First-principles data

trigonal NbSbBr in P3m1, -0.5% (0001) biaxial strain by PBE+D3(BJ) → unit-cell parameter a 3.227 Å, lattice parameter c 7.610 Å, density 7.127 g/cm^3, mean NN distance 2.741 Å, shortest center-to-vertex distance in the Sb coordination polyhedron 2.966 Å, distance from antimony to the furthest atom in its first coordination sphere 3.227 Å
rhombohedral Bi$_2$FeAlO$_6$ in R3 by DFT-PBE (remark: not the ground state) → unit-cell parameter a 5.540 Å, lattice parameter c 13.85 Å, density 8.076 g/cm^3, mean NN distance 2.005 Å
hexagonal salt of tartar, -1.5% [0001] uniaxial strain by DFT-PBE → unit-cell parameter a 5.806 Å, lattice parameter c 7.028 Å, density 2.237 g/cm^3, mean NN distance 1.807 Å, shortest center-to-vertex distance in the K coordination polyhedron 2.698 Å, distance from potassium to the furthest atom in its first coordination sphere 2.927 Å; vs lab value: unstrained K2CO3 (P21/c): density = 2428 kg/m³ (293 K); unstrained K2CO3 (α, P63/mmc): a = 5.66 Å (773 K)
tetragonal lanthanum oxide fluoride, -1.2% [110] uniaxial strain by DFT-PBEsol → unit-cell parameter a 4.019 Å, lattice parameter c 5.793 Å, density 6.174 g/cm^3, mean NN distance 2.444 Å, shortest center-to-vertex distance in the F coordination polyhedron 2.595 Å, distance from fluorine to the furthest atom in its first coordination sphere 2.897 Å; vs lab value: unstrained LaOF (CaF2 type, Fm-3m): density = 6 g/cm³ (X-ray density from lattice constants, X-ray diffraction); unstrained LaOF (P4/nmm): a = 4.08, c = 5.798 Å (298 K, powder XRD)
PbTeO3 in P21/m, +2% uniaxial strain along [010] by DFT (r2SCAN) → unit-cell parameter a 4.343 Å, b 5.763 Å, lattice parameter c 7.128 Å, density 7.155 g/cm^3, mean NN distance 2.004 Å, shortest center-to-vertex distance in the Pb coordination polyhedron 2.486 Å; vs lab value: unstrained PbTeO3 (matthiasweilite, triclinic, P-1): density = 7.314 g/cm³ (X-ray density)
monoclinic Sn$_2$Si$_4$C$_5$Ge in Pm, +2.4% [100] uniaxial strain by DFT (r2SCAN) → unit-cell parameter a 4.706 Å, b 3.168 Å, lattice parameter c 10.78 Å, density 4.987 g/cm^3, mean NN distance 1.992 Å, shortest center-to-vertex distance in the Sn coordination polyhedron 2.121 Å
SnGe2SiO8 in C2/m, +0.5% uniaxial strain along [001] by DFT-PBEsol → unit-cell parameter a 8.773 Å, b 5.864 Å, lattice parameter c 4.506 Å, density 6.019 g/cm^3, mean NN distance 1.846 Å, shortest center-to-vertex distance in the O coordination polyhedron 1.776 Å
cubic FeNiO$_2$ in Fd$\bar{3}$m by DFT-PBE (remark: not the ground state) → unit-cell parameter a 8.484 Å, density 6.376 g/cm^3, mean NN distance 2.115 Å
triclinic ordered Zr$_{0.5}$Hf$_{0.25}$Ti$_{0.25}$O$_2$ in P1 by DFT (LDA) → unit-cell parameter a 5.000 Å, b 5.088 Å, lattice parameter c 5.181 Å, density 6.856 g/cm^3, mean NN distance 2.005 Å, distance from zirconium to the furthest atom in its first coordination sphere 2.229 Å
monoclinic CrTi$_2$HfN$_4$ in P2/m, -0.8% (001) biaxial strain by DFT (LDA) → unit-cell parameter a 5.069 Å, b 2.993 Å, lattice parameter c 5.211 Å, density 8.519 g/cm^3, mean NN distance 2.081 Å, shortest center-to-vertex distance in the Cr coordination polyhedron 2.093 Å
orthorhombic Co$_4$Pt$_2$TiNiAl$_8$ in Imm2 by DFT-PBE → unit-cell parameter a 6.561 Å, b 7.975 Å, lattice parameter c 8.031 Å, density 7.495 g/cm^3, mean NN distance 2.496 Å, shortest center-to-vertex distance in the Ni coordination polyhedron 2.435 Å
γ-gallium monoselenide in R3m, +2% (0001) biaxial strain by PBE+D3(BJ) → unit-cell parameter a 3.855 Å, lattice parameter c 23.47 Å, density 4.904 g/cm^3, mean NN distance 2.479 Å, shortest center-to-vertex distance in the Ga coordination polyhedron 2.454 Å, distance from gallium to the furthest atom in its first coordination sphere 2.504 Å; vs lab value: unstrained GaSe (hexagonal): density = 5.03 g/cm³ (300 K); unstrained GaSe (hexagonal, c = 23.86 polytype, R3m): a = 3.74, c = 23.86 Å
orthorhombic LiBiTeO$_6$ in Imma by DFT (r2SCAN) → unit-cell parameter a 7.282 Å, b 7.338 Å, lattice parameter c 10.39 Å, density 5.260 g/cm^3, mean NN distance 2.007 Å
monoclinic AuCrO$_2$ in C2/m by DFT-PBEsol → unit-cell parameter a 5.019 Å, b 2.979 Å, lattice parameter c 6.397 Å, density 10.07 g/cm^3, mean NN distance 2.003 Å, lattice parameter β (conventional cell) 104.4 deg
K2SnCl6 in P21/c, +2.4% biaxial strain in the (010) plane by DFT (r2SCAN) → unit-cell parameter a 7.236 Å, b 7.026 Å, lattice parameter c 12.49 Å, density 2.612 g/cm^3, mean NN distance 2.619 Å, shortest center-to-vertex distance in the Sn coordination polyhedron 2.447 Å; vs lab value: K2SnCl6 (P21/c): a = 6.983, b = 7.012 Å (40 K, neutron powder diffraction, on the paper's own axes); unstrained K2SnCl6 (Fm-3m): density = 2.687 g/cm³ (specific gravity)
rhombohedral PtNi$_3$Si$_4$ in R3, +2.4% [0001] uniaxial strain by DFT (LDA) → unit-cell parameter a 6.406 Å, lattice parameter c 8.019 Å, density 8.451 g/cm^3, mean NN distance 2.352 Å, shortest center-to-vertex distance in the Si coordination polyhedron 2.330 Å, distance from silicon to the furthest atom in its first coordination sphere 2.979 Å
monoclinic Sn$_3$S$_2$Se$_4$ in C2/m, +1.5% (100) biaxial strain by PBE+D3(BJ) → unit-cell parameter a 13.40 Å, b 3.839 Å, lattice parameter c 8.993 Å, density 5.460 g/cm^3, mean NN distance 2.653 Å, shortest center-to-vertex distance in the Sn coordination polyhedron 2.597 Å
Rb2Cr2O7 in C2/c, -1.5% uniaxial strain along [010] by DFT (LDA) → unit-cell parameter a 12.93 Å, b 7.207 Å, lattice parameter c 7.501 Å, density 3.680 g/cm^3, mean NN distance 1.834 Å, shortest center-to-vertex distance in the Rb coordination polyhedron 2.770 Å; vs lab value: Rb2Cr2O7 (C2/c): a = 13.33, b = 7.55, c = 7.73 Å (X-ray diffraction, on the paper's own axes); unstrained Rb2Cr2O7 (triclinic, P-1): density = 3.25 g/cm³ (single crystal, X-ray density, X-ray diffraction)
SnPbSSe in Pm, -0.75% uniaxial strain along [010] by rev-vdW-DF2 → unit-cell parameter a 4.386 Å, b 4.168 Å, lattice parameter c 11.73 Å, density 6.769 g/cm^3, mean NN distance 2.736 Å, shortest center-to-vertex distance in the Sn coordination polyhedron 2.590 Å
Rb2Mn6O13 in C2/m by PBE+U → unit-cell parameter a 15.71 Å, b 3.911 Å, lattice parameter c 8.876 Å, lattice parameter β (conventional cell) 100.4 deg
hexagonal ordered Ta$_{0.5}$Nb$_{0.5}$C in P$\bar{6}$, -1.6% (0001) biaxial strain by DFT-PBEsol → unit-cell parameter a 5.159 Å, lattice parameter c 6.075 Å, density 10.60 g/cm^3, mean NN distance 2.148 Å, shortest center-to-vertex distance in the Nb coordination polyhedron 2.144 Å, distance from niobium to the furthest atom in its first coordination sphere 2.174 Å
monoclinic MnFe$_5$ in P2/m, +1% (010) biaxial strain by DFT-PBEsol → unit-cell parameter a 2.425 Å, b 3.915 Å, lattice parameter c 6.899 Å, density 8.474 g/cm^3, mean NN distance 2.409 Å, shortest center-to-vertex distance in the Mn coordination polyhedron 2.406 Å
trigonal ordered Ga$_{0.75}$Al$_{0.25}$Te$_{0.125}$Se$_{0.875}$ in P3m1, under 8 GPa by r²SCAN+D3(BJ) → unit-cell parameter a 3.652 Å, lattice parameter c 30.01 Å, density 5.523 g/cm^3, mean NN distance 2.397 Å, shortest center-to-vertex distance in the Se coordination polyhedron 2.386 Å, distance from selenium to the furthest atom in its first coordination sphere 2.414 Å
hexagonal Sc$_2$H$_3$P$_3$O$_9$ in P6$_3$/m, +3.6% (0001) biaxial strain by DFT-PBE → unit-cell parameter a 8.850 Å, lattice parameter c 7.749 Å, density 2.084 g/cm^3, mean NN distance 1.552 Å, shortest center-to-vertex distance in the O coordination polyhedron 1.533 Å, distance from oxygen to the furthest atom in its first coordination sphere 1.559 Å; vs lab value: unstrained Sc2H3P3O9 (P63/m): a = 8.306, c = 7.697 Å (293 K, diffraction)
Sr2Si in Pnma by DFT-PBEsol → unit-cell parameter a 7.970 Å, b 5.092 Å, lattice parameter c 9.486 Å, density 3.508 g/cm^3, mean NN distance 3.167 Å; vs lab value: a = 8.13, b = 5.16, c = 9.54 Å (diffraction, on the paper's own axes)
trigonal SnPb$_5$Si$_2$ in P3m1, under 3 GPa by DFT-PBE → unit-cell parameter a 4.524 Å, lattice parameter c 15.17 Å, density 7.481 g/cm^3, mean NN distance 2.694 Å, shortest center-to-vertex distance in the Pb coordination polyhedron 2.728 Å, distance from lead to the furthest atom in its first coordination sphere 2.987 Å
Ca4ScFe in Pnma by DFT-PBE → unit-cell parameter a 7.253 Å, b 16.21 Å, lattice parameter c 6.504 Å
rhombohedral ordered In$_{0.6}$Ga$_{0.4}$P$_{0.4}$As$_{0.6}$ in R3m, under 1 GPa by DFT (r2SCAN) → unit-cell parameter a 4.112 Å, lattice parameter c 50.64 Å, density 5.176 g/cm^3, mean NN distance 2.474 Å, shortest center-to-vertex distance in the As coordination polyhedron 2.497 Å, distance from arsenic to the furthest atom in its first coordination sphere 2.625 Å
W2GeSi3 in Amm2 by DFT-PBEsol → unit-cell parameter a 4.567 Å, b 4.571 Å, lattice parameter c 7.910 Å, density 10.55 g/cm^3, mean NN distance 2.608 Å, shortest center-to-vertex distance in the W coordination polyhedron 2.608 Å
Li4BaN2 in I41/amd by DFT-PBEsol → unit-cell parameter a 3.833 Å, lattice parameter c 28.03 Å, density 3.114 g/cm^3, mean NN distance 2.093 Å, shortest center-to-vertex distance in the Li coordination polyhedron 1.921 Å, distance from lithium to the furthest atom in its first coordination sphere 2.253 Å
Cu15Al4 in P4/mmm by DFT (r2SCAN) → unit-cell parameter a 3.623 Å, lattice parameter c 17.81 Å, density 7.536 g/cm^3, mean NN distance 2.521 Å, shortest center-to-vertex distance in the Cu coordination polyhedron 2.412 Å, distance from copper to the furthest atom in its first coordination sphere 2.583 Å
monoclinic Na$_2$AgBi$_3$S$_6$ in C2/m, +0.5% (001) biaxial strain by DFT-PBE → unit-cell parameter a 21.08 Å, b 4.074 Å, lattice parameter c 7.095 Å, density 5.624 g/cm^3, mean NN distance 2.838 Å, shortest center-to-vertex distance in the Na coordination polyhedron 2.912 Å